DFT results

La2Re3O9 (501) surface (Imma); r2SCAN; surface energy 1.23 J/m²
MnGaO2(BO3) (P2_1/c); r²SCAN+U; computed band gap 1.78 eV
Mn2TaMoO6 (R3); r²SCAN+U; bulk modulus 157 GPa
C21N (P-1), (001) surface; r²SCAN+rVV10; work function 3.53 eV
MgGaAlSnAs4 (Pc); r²SCAN+rVV10; computed band gap 1.09 eV
SrGeO2 (Cmcm); r2SCAN; density 3.74 g/cm³; energy above competing phases 258 meV/atom; cohesive energy 4.98 eV/atom
Pd3S4 (Fd-3m); r2SCAN; volume 18.1 Å³ per atom
CeBN (Cmcm); r2SCAN; density 7.20 g/cm³; energy above competing phases -7 meV/atom; cohesive energy 6.33 eV/atom; states at Fermi level 0.64 per eV per atom
BiAlSe2F4 (P1); r²SCAN+rVV10; computed band gap 1.42 eV
CaZr5C3 (P-1); r2SCAN; density 4.96 g/cm³; energy above competing phases 59 meV/atom; cohesive energy 6.61 eV/atom; states at Fermi level 0.39 per eV per atom
CaY2Po4 (C2/m); r²SCAN+rVV10; density 6.86 g/cm³; energy above competing phases 5 meV/atom; cohesive energy 4.38 eV/atom
Cr3Th4N8 (107) surface (I4/mmm); PBEsol; surface energy 1.67 J/m²
B46C13 (P1); r2SCAN; Young's modulus 523 GPa
Nb4Fe5Sb4 (P-43m); r2SCAN; largest atomic moment 2.06 μB; magnetisation 0.11 T; size of the spin polarisation at Fermi level 11 %
CoSnF7 (C222_1); r²SCAN+U+rVV10; computed least direct gap 2.17 eV
Sc4MnRuIn2 (P4/mmm); r2SCAN; largest atomic moment 4.29 μB; magnetisation 0.00 T; size of the spin polarisation at Fermi level 0.00 %; lead of parallel spins over the best other order -57 meV per magnetic atom
Cu2Ru2O5 (P1); r2SCAN; density 6.78 g/cm³; cohesive energy 4.70 eV/atom; states at Fermi level 0.224 per eV per atom
Re3Si (R-3c); PBEsol; magnetic moment 0.00 μB per atom
CaPtO3 (Cmcm); HSE06; computed least direct gap 3.24 eV; computed band gap with spin-orbit coupling 3.16 eV
AlPO4 (aluminium orthophosphate) (P4_2/m); r²SCAN+rVV10; formation energy -2.80 eV per atom; vs experiment: AlPO4 (phase not stated): formation enthalpy -1733.8 kJ/mol (single crystal, 298 K)
FeGe2 (I4/mcm), u: 5.9, double counting: fixed, bands: pbesol, kelvin: 600; PBEsol+DMFT at 600 K with U = 5.9 eV and a fixed double counting, paramagnetic; paramagnet's gap by DMFT 0.0 eV; mass enhancement by DMFT 2.47; electronic heat capacity coefficient γ by DMFT, per formula unit 30.8 mJ/(mol K²); paramagnet's largest lasting local moment along one axis by DMFT 0.90 μB; largest instantaneous local moment along one axis by DMFT 1.88 μB; vs experiment: FeGe2 (I4/mcm): band gap 0 eV (metallic, no gap)
Cu3SnO5 (P2_12_12_1); r²SCAN+U; largest atomic moment 0.71 μB; magnetisation 0.00 T; lead of parallel spins over the best other order -6 meV per magnetic atom
ordered PdSe0.5S0.5 (P4_2/mcm); r²SCAN+rVV10; density 6.71 g/cm³; energy above competing phases 49 meV/atom; cohesive energy 4.05 eV/atom; states at Fermi level 0.14 per eV per atom
La2Mg2Te5 (P4_2/nmc); r²SCAN+rVV10; density 5.13 g/cm³; energy above competing phases 33 meV/atom; cohesive energy 4.21 eV/atom